Simulation summary

formula & symmetry & system & method & result & experimental value \\
\hline
SnGe$_3$Si$_2$N$_8$ & Pm, monoclinic & - & DFT (PBE) & a 8.060 Å; unit-cell edge length b 3.108 Å; c 8.149 Å & - \\
Hf2GaAl & Cmmm & - & DFT (PBE) & a 6.035 Å; unit-cell edge length b 8.235 Å; c 3.017 Å; density 10.05 g/cc; nearest-neighbor distance averaged over all atoms 2.965 Å; mean interatomic distance between hafnium and its 12 nearest neighbouring atoms 2.982 Å & - \\
tin zinc oxide Sn$_3$ZnO$_4$ & I4mm, tetragonal & - & PBE+D3(BJ) & a 5.442 Å; c 9.213 Å & - \\
Ga$_5$AlPAs$_5$ & P3m1, trigonal & Te-for-As substitution (site 4 of 5), with 6.67% tellurium & DFT (PBE) & a 4.058 Å; c 19.98 Å; mean distance between the dopant and its 4 nearest neighbours 2.720 Å; volume change per atom 2.343 % & - \\
CaBrCl & P2/m, monoclinic & - & r2SCAN meta-GGA & a 6.574 Å; unit-cell edge length b 4.259 Å; c 6.659 Å; density 2.777 g/cc; nearest-neighbor distance averaged over all atoms 2.795 Å; lattice parameter β (conventional cell) 94.36 degrees & - \\
cubic K$_2$Sn$_2$O$_3$ & - & - & DFT (PBEsol) & a 8.316 Å & - \\
InBP$_2$ & R3m, rhombohedral & Si-for-In substitution, 1 out of 7 & DFT (PBE) & a 3.637 Å; c 18.81 Å; mean distance between the dopant and its 4 nearest neighbours 2.270 Å; volume change per atom -3.086 % & - \\
antiperovskite Sr$_3$NSb & - & As-for-Sb substitution, 1 out of 7 & DFT (PBE) & a 5.202 Å; mean distance between the dopant and its 12 nearest neighbours 3.649 Å; volume change per atom -0.744 % & - \\
hafnium zirconium sulfide Hf$_4$ZrS$_{10}$ & - & As-for-S substitution (site 3 of 3) in a sheet, with 10% arsenic & DFT (PBEsol) & a 6.220 Å; unit-cell edge length b 17.87 Å; out-of-plane distance between the outermost atoms 3.164 Å; mean distance between the dopant and its 3 nearest neighbours 2.677 Å; ΔA$_{atom}$/A$_{atom}$ -0.868 % & - \\
zinc-blende ZnTe & - & - & DFT (PBEsol) & a 6.065 Å; density 5.747 g/cc; nearest-neighbor distance averaged over all atoms 2.626 Å; minimum distance between any two atoms 2.626 Å & a = 6.101 Å (powder, X-ray diffraction), density = 5.65 g/cm³ \\
indium gallium antimonide InGaSb$_2$ & P$\bar{4}$m2, tetragonal & Ge-for-In substitution, with 12.5% germanium & r2SCAN meta-GGA & a 4.520 Å; c 12.52 Å; mean distance between the dopant and its 4 nearest neighbours 2.706 Å; volume change per atom 0.002 % & - \\
Ir2AlSi2 & P-3m1 & Cu substituting for Ir, 25% Cu & DFT (PBEsol) & a 4.155 Å; c 4.875 Å; mean distance between the dopant and its 8 nearest neighbours 2.531 Å; volume change per atom -0.477 % & - \\
chalcopyrite MgSiP$_2$ & - & - & DFT (PBEsol) & a 5.735 Å; c 10.08 Å & a = 5.72, c = 10.12 Å (chalcopyrite, 298 K) \\
orthorhombic MgGeN$_2$ & - & C-for-N substitution (site 1 of 2), 1 out of 16 & DFT (PBEsol) & a 5.551 Å; unit-cell edge length b 6.647 Å; c 5.170 Å; mean distance between the dopant and its 4 nearest neighbours 2.061 Å; volume change per atom 1.099 % & - \\
In$_4$Se$_3$S & P3m1, trigonal & - & PBE+D3(BJ) & a 3.994 Å; c 16.62 Å & - \\
yttrium boride YB$_6$ & Pm$\bar{3}$m, cubic & La-for-Y substitution, 1 out of 8 & DFT (PBE) & a 4.105 Å; mean distance between the dopant and its 24 nearest neighbours 3.024 Å; volume change per atom 0.532 % & - \\
WO3 & P4/mmm & under -1% of biaxial strain in the (001) plane & DFT (PBEsol) & a 3.763 Å; c 3.815 Å & - \\
Sn2SeS3 & R-3m & - & DFT (PBE) & a 7.616 Å; c 18.17 Å & - \\
orthorhombic perovskite LaGaO$_3$ & - & - & DFT (PBEsol) & a 5.501 Å; unit-cell edge length b 7.772 Å; c 5.504 Å; density 7.244 g/cc; nearest-neighbor distance averaged over all atoms 2.064 Å; minimum distance between any two atoms 1.980 Å & a = 3.875 Å (perovskite, on the paper's own axes), density = 7.208 g/cm³ (perovskite, from unit-cell volume) \\
MnP-type PtGe & Pnma, orthorhombic & - & DFT (PBE) & a 5.822 Å; unit-cell edge length b 3.744 Å; c 6.182 Å; density 13.20 g/cc; nearest-neighbor distance averaged over all atoms 2.510 Å; minimum distance between any two atoms 2.510 Å & a = 5.719, b = 3.697, c = 6.084 Å (diffraction, on the paper's own axes) \\
hafnium zirconium nitride HfZrN$_2$ & P4/mmm, tetragonal & - & DFT (PBE) & a 3.230 Å; c 4.563 Å; density 10.38 g/cc; nearest-neighbor distance averaged over all atoms 2.282 Å; minimum distance between any two atoms 2.282 Å & - \\
WSeTe & - & 2D slab & DFT (PBEsol) & a 3.381 Å; out-of-plane distance between the outermost atoms 3.488 Å & - \\
InN & F-43m & Mn substituting for In, 1 in 16 & DFT (PBEsol) & a 4.958 Å; mean distance between the dopant and its 4 nearest neighbours 1.937 Å; volume change per atom -1.842 % & - \\
calcium manganese antimonide CaMn$_2$Sb$_2$ & P$\bar{3}$m1, trigonal & - & DFT (PBE) & a 4.456 Å; c 7.465 Å & a = 4.536, c = 7.493 Å (single crystal, single-crystal XRD) \\
Mg$_3$La intermetallic & Fm$\bar{3}$m, cubic & Zr-for-La substitution, 1 out of 8 & DFT (PBEsol) & a 7.373 Å; mean distance between the dopant and its 8 nearest neighbours 3.051 Å; volume change per atom -2.129 % & - \\
gallium lead silicide Ga$_4$PbSi & R3m, rhombohedral & Sn-for-Ga substitution (site 3 of 4), with 25% tin & DFT (PBEsol) & a 3.771 Å; c 32.34 Å; mean distance between the dopant and its 7 nearest neighbours 3.139 Å; volume change per atom 6.530 % & - \\
Ti$_5$CN$_4$ & I4/m, tetragonal & W-for-Ti substitution (next to 2 C and 4 N), 1 out of 15 & DFT (PBE) & a 6.754 Å; c 4.268 Å; mean distance between the dopant and its 6 nearest neighbours 2.151 Å; volume change per atom 0.330 % & - \\
Ta2O5 & Cmmm & - & DFT (PBEsol) & a 3.845 Å; unit-cell edge length b 13.02 Å; c 3.865 Å & - \\
SnSb$_2$Te$_4$ & R$\bar{3}$m, rhombohedral & - & rev-vdW-DF2 & a 4.367 Å; c 41.51 Å; density 6.343 g/cc; nearest-neighbor distance averaged over all atoms 3.084 Å; mean spacing of neighbouring layers 13.84 Å & a = 4.31, c = 41.7 Å (hR7, electron diffraction), density = 6.493 g/cm³ (trigonal, calculated from lattice parameters) \\
sillimanite (Al$_2$SiO$_5$) & - & F-for-O substitution (next to 1 Si), 1 out of 20 & r2SCAN meta-GGA & a 7.715 Å; unit-cell edge length b 5.831 Å; c 7.561 Å; mean separation between the doped site and its nearest neighbour (NN) 1.759 Å; volume change per atom 2.541 % & - \\
scandium niobium cobalt antimonide ScNbCo$_2$Sb$_2$ & R3m, rhombohedral & Lu-for-Sc substitution, 1 out of 4 & DFT-LDA & a 4.182 Å; c 20.46 Å; mean distance between the dopant and its 10 nearest neighbours 2.831 Å; volume change per atom 0.930 % & - \\
magnesium zinc oxide Mg$_3$Zn$_5$O$_8$ & Imm2, orthorhombic & - & r2SCAN meta-GGA & a 6.526 Å; unit-cell edge length b 7.787 Å; c 7.788 Å & - \\